PET-OMat-S (machine-learned potential) gives Fe2CoPt5Ni2 (P4mm) (-1% biaxial strain in the (100) plane) a cell volume per atom of 13.3 Å³ per atom.
PET-OMat-S+D3(BJ) (machine-learned potential) gives Mo₄S₅Se₃ (P3m1, trigonal) a cell volume per atom of 18.3 Å³ per atom.
r²SCAN gives GeTi₃C₃Sn (Pmmm, orthorhombic) a cell volume per atom of 12.8 Å³ per atom.
rev-vdW-DF2 gives InSbSeTe₂ (Imm2, orthorhombic) a cell volume per atom of 30.2 Å³ per atom.
PET-MAD-S 1.6+D3(BJ) (machine-learned potential) predicts that Mo4SSe7 (Cm) (+0.8% biaxial strain in the (100) plane) has a cell volume per atom of 20.6 Å³ per atom.
r²SCAN gives SrPbSn₂O₆ (P4/mmm, tetragonal) a cell volume per atom of 13.5 Å³ per atom.
PET-OMat-S (machine-learned potential) gives LaF₃ (P6₃/m, hexagonal) a cell volume per atom of 16.9 Å³ per atom. In experiments on LaF3 (P-3c1), the volume is 13.80 Å³/atom (diffraction).
r²SCAN gives Pt₃NiGeSi₃ (Pm, monoclinic) a cell volume per atom of 14.7 Å³ per atom.
PW91 gives VCr₃Si₄ (R3, rhombohedral) (under biaxial strain of +1.6% in the (0001) plane) a cell volume per atom of 12.7 Å³ per atom.
r²SCAN gives Sc₂GaAlO₆ (P6̄m2, hexagonal) a cell volume per atom of 10.7 Å³ per atom.
PW91 predicts that TiCrSb₂ (P3̄m1, trigonal) (remark: doubtful) has a cell volume per atom of 21.6 Å³ per atom.
rSCAN gives Li₂VNbO₆ (Fm3̄m, cubic) a cell volume per atom of 11.2 Å³ per atom.
r²SCAN gives Zn3PBi (Pmmm) (at 16 GPa) a cell volume per atom of 17.6 Å³ per atom.
PBE+U gives K₂Fe₃PdO₆ (R3̄m, rhombohedral) a cell volume per atom of 17.0 Å³ per atom.
LDA predicts that MnSnN₂ (P3m1, trigonal) has a cell volume per atom of 13.4 Å³ per atom.
vdW-DF-C09 predicts that willemite-II Si₃N₄ (I4̄3d, cubic) (under biaxial strain of +2% in the (001) plane) has a cell volume per atom of 9.9 Å³ per atom. Measurements on unstrained Si3N4 (P63/m) find a volume of 10.40 Å³/atom (295 K, diffraction).
r²SCAN gives LiPdIn₂ (Fm3̄m, cubic) a cell volume per atom of 17.6 Å³ per atom.
PET-MAD-S 1.6 (machine-learned potential) predicts that TiSi (R3̄m, rhombohedral) (remark: doubtful: it relaxed to a cell whose proportions differ from the given one's by over 8%) has a cell volume per atom of 15.2 Å³ per atom.
r²SCAN gives Nb2WMo (P2/m) a cell volume per atom of 16.7 Å³ per atom.
PBEsol predicts that HfVN2 (P-6m2) has a cell volume per atom of 9.9 Å³ per atom.
MACE-MPA-0 (machine-learned potential) predicts that Pt₃PdSi₄ (Pm, monoclinic) (under biaxial strain of +1% in the (010) plane) has a cell volume per atom of 15.2 Å³ per atom.
SevenNet-l3i5+D3(BJ) (machine-learned potential) predicts that C (Ia-3) (+1.2% biaxial strain in the (110) plane) has a cell volume per atom of 5.6 Å³ per atom. In the lab, unstrained C (Fd-3m) shows a volume of 5.67 Å³/atom (293 K, diffraction).
PBE predicts that NaC (I41/acd) has a cell volume per atom of 18.1 Å³ per atom. Experiment gives NaC (I41/acd) a volume of 18.12 Å³/atom (diffraction).
RPBE gives TlScS₂ (P6₃/mmc, hexagonal) (under biaxial strain of +2% in the (0001) plane) a cell volume per atom of 25.3 Å³ per atom.